First-principles data

Fe13Ge2 (C2/m, #12) by DFT (r2SCAN) -> bulk modulus B0 167 GPa
BeP2 (C2/c, #15) by DFT (r2SCAN) -> bulk modulus B0 95 GPa
wolframite-type MgWO4 (P2/c, #13) by r2SCAN+rVV10 -> bulk modulus B0 155 GPa; vs expt.: bulk modulus 160 GPa (wolframite, powder, high-pressure x-ray diffraction)
MgNi3Si2 (Imm2) by DFT (r2SCAN) -> bulk modulus B0 154 GPa
HgGaSbTe (R3m) by r2SCAN+rVV10 -> bulk modulus B0 49 GPa
Y6In2C (Fm-3m, #225) by DFT (r2SCAN) -> bulk modulus B0 60 GPa
CsK(BH4)2 (R-3m, #166) by DFT (r2SCAN) -> bulk modulus B0 14 GPa
LaCu3S3 (R-3, #148) by DFT (r2SCAN) -> bulk modulus B0 79 GPa
CuCr2O4 (I41/amd, #141) by r2SCAN+U -> bulk modulus B0 188 GPa; vs expt.: bulk modulus 152 GPa (powder, 300 K, diamond-cell X-ray diffraction in helium)
TiTa4B6 (Cmmm, #65) by DFT (r2SCAN) -> bulk modulus B0 292 GPa
GdMo2SiC (Cmcm, #63) by DFT (r2SCAN) -> bulk modulus B0 175 GPa
HfVSi (P4/nmm, #129) by DFT (r2SCAN) -> bulk modulus B0 171 GPa